DFT results

Compound & Space group & Method & Volume [A^3/atom] & expt. \\
\hline
NiAs-type NbS & P63/mmc & PBEsol & 15.1 & volume 15.42 Å³/atom (diffraction) \\
tetragonal Zr₅Se₄ (zirconium selenide) & I4/m & TM & 21.7 & - \\